Simulation summary

Formula  Symmetry  System  Method  Remark  Volume [Å³ per atom]  expt.
InGa3Sb2  P-3m1  -  SevenNet-l3i5 (machine-learned potential)  -  24.7  -
B19 MoRh  -  -  PET-OMAD-S (machine-learned potential)  -  14.2  -
LaPt2As2  I4/mmm  -  PET-OMAD-S (machine-learned potential)  -  19.9  -
Bi2Se2ICl  Cm  -  PET-MAD-S 1.6+D3(BJ) (machine-learned potential)  -  32.6  -
BaPtSb2  P2/m  -  optB88-vdW  -  29.6  -
BaLaPd2Ga2  P-3m1  -  DFT-r2SCAN  -  25.1  -
Sr2In2O2Te3  C2/m  -  DFT-r2SCAN  -  26.1  -
BaCaSb  I4/mmm  -  PET-OMat-S (machine-learned potential)  -  38.3  -
Ga3AlAs2Sb2  Pmm2  +1.6% biaxial strain in the (100) plane  TM  -  26.0  -
HfZr3Sn2N2  P3m1  -  mBEEF  -  16.8  -
Ga4PNAs2  Pm  -  DFT-PBEsol  -  18.8  -
BePbSb2  I-42d  +1% biaxial strain in the (100) plane  DFT-r2SCAN  -  29.7  -
Zr3MoSi2Ge2  Pmm2  -  DFT-PBEsol  -  17.3  -
MgNiO2  P4/mmm  -  rigid-ion Morse (force field)  -  9.4  -
Sc2InAlN4  Pm  +1% uniaxial strain along [010]  MACE-MPA-0 (machine-learned potential)  -  13.7  -
BaSr5SSe3Te2  Cm  -0.8% uniaxial strain along [100]  r2SCAN+D4  -  33.0  -
HInO2  R3m  -  PBEsol+D3(BJ)  doubtful  10.9  HInO2 (Pmn21): volume = 9.80 Å³/atom (diffraction)
Co2GaGe  Fm-3m  -  DFT (LDA)  -  11.4  -
Sc2SiSe  R-3m  -  HSE12  -  20.6  -
Zn2ScIn3O8  R-3m  -  DFT-r2SCAN  -  12.5  -
WAuNi2  I-4m2  -  DFT (LDA)  -  12.9  -
stannite Cu2ZnGeS4  -  +0.8% uniaxial strain along [001]  DFT-PBEsol  -  18.2  -
GePtO4  Cmmm  -  MACE-MPA-0 (machine-learned potential)  -  10.7  -
GaAl2N3  Immm  +0.75% biaxial strain in the (010) plane  MACE-MPA-0 (machine-learned potential)  -  8.9  -
Al2SiSe  I-42d  -  DFT-PBEsol  -  23.3  -
N2H8AtCl  F-43m  at 6 GPa  PBEsol+SOC  -  9.7  -
ReMoS3Te  P3m1  at 1.5 GPa  r2SCAN+D3(BJ)  -  18.6  -
RuWO5  Amm2  -  DFT-PBEsol  -  12.8  -
NaCdPO4  I-4  -  DFT-r2SCAN  -  15.4  NaCdPO4 (Pna21): volume = 12.71 Å³/atom (diffraction)
Co2FeAl  P4/mmm  -  DFT-PBEsol  -  11.1  -
L21 ScCu2In  -  +1% biaxial strain in the (001) plane  DFT-PBEsol  -  15.9  unstrained ScCu2In (Fm-3m): volume = 16.09 Å³/atom (diffraction)
Ba3Cu2Cd2As4  P-3m1  -  MACE-MPA-0 (machine-learned potential)  -  27.0  -